Simulation summary

When rhombohedral Cd4BeS4Se [R3m, #160] is calculated with r²SCAN, the calculated smallest direct gap is 1.377 eV. We ran r²SCAN on monoclinic Zn3BiI3 [Pm, #6] (cell parameters taken from Zn3SbI3) and found that its mean distance to the nearest neighbour is 2.648 Å and its mean distance from the Bi site to its 4 nearest neighbours is 2.604 Å. When hexagonal BaSnTeO6 [P-6c2, #188] (cell parameters taken from BaGeTeO6) is calculated with GW (G0W0@HSE06), the calculated smallest direct gap is 6.630 eV. We ran optB88-vdW on monoclinic TiTaVC2 [C2, #5] and found that its volume is 12.1 Å³/atom. When triclinic SrCaF2Br2 [P-1, #2] is calculated with r²SCAN, the energy of formation is -3.34 eV/atom. When cubic W3In [Pm-3n, #223] is calculated with HSE06, the Poisson's ratio (Hill average) is 0.299, the longitudinal speed of sound in a polycrystal is 5.017 km/s, the transverse speed of sound in a polycrystal is 2.685 km/s and the elastic Debye temperature is 350.4 K. We ran MS-B86bl on tetragonal AlTlBi2 [I-42d, #122] and found that its density of states within about 0.2 eV of the Fermi level is 0.098 states/eV per atom. When orthorhombic ordered Sn0.5Ge0.25Si0.25 [Pmm2, #25] (under biaxial strain of +1.5% in the (001) plane) is calculated with r²SCAN, the volume is 28.4 Å³/atom. When CaZn3SeTe3 [R3m] (+1.6% biaxial strain in the (0001) plane) is calculated with PBEsol (remark: without LO-TO splitting), the top optical phonon is 224 cm-1. We ran r²SCAN on Ag8CuNi [Cmmm] (-1.5% biaxial strain in the (001) plane) and found that its lowest optical phonon at the zone centre (negative if imaginary) is 67.71 cm⁻¹. When tetragonal ScPdCuGe2 [I-4m2, #119] (under biaxial strain of -2.4% in the (001) plane) is calculated with r2SCAN+D3(BJ)-ATM, the volume is 15.8 Å³/atom. When FeCo4Mn [P3m1] is calculated with PBEsol, the lowest optical phonon at the zone centre (negative if imaginary) is 80.11 cm⁻¹. We ran optB88-vdW on tetragonal SrAlPt2Sn [I-4m2, #119] and found that its volume is 22.0 Å³/atom. We ran r²SCAN on rhombohedral V2IrC [R3m, #160] (uniaxial strain ε = -0.5% along [11-20]) and found that its lowest optical phonon at the zone centre (negative if imaginary) is 118.5 cm⁻¹. We ran PBEsol+DMFT on WRuIrCo [Pmmm] and found that its largest lasting moment of a d shell in the paramagnet is 0.124 μB, its largest instantaneous moment of a d shell is 1.519 μB and its mass enhancement of the quasiparticles is 1.200. We ran AM05 on tetragonal Sc3Mn2Zn [P4/mmm, #123] and found that its net moment is 0.58 μB/atom. When La2Zn2GeSn [P-6m2] is calculated with MS2, the density of states within about 0.2 eV of the Fermi level is 0.704 states/eV per atom. We ran PBEsol on Ta2GeSi3 [Cm] and found that its volume is 14.8 Å³/atom. When trigonal Ti3VAl2N2 [P3m1, #156] is calculated with PET-MAD-S 1.6 (machine-learned potential), the volume is 12.7 Å³/atom. We ran MACE-MPA-0 (machine-learned potential) on tetragonal Sr2Cu2MgO2S2 [I4/mmm, #139] (remark: without LO-TO splitting) and found that its top optical phonon is 597 cm-1. When hexagonal LaPtSn [P-6m2, #187] (under biaxial strain of -1.2% in the (11-20) plane) is calculated with r²SCAN, the strain normal to the (11-20) plane is 1.450 %. We ran TM on Li3SbO4 [P-43n] and found that its volume is 10.8 Å³/atom. In the lab, Li3SbO4 (P2/c) shows a volume of 9.49 Å³/atom (293 K, diffraction). When rhombohedral NaAg2ScCl6 [R-3, #148] (+2% [1-100] uniaxial strain, lateral dimensions fixed) is calculated with r²SCAN, the static permittivity is 10.3. We ran HSE06 on tetragonal K2TeCl4 [I4/mmm, #139] and found that its volume is 32.7 Å³/atom.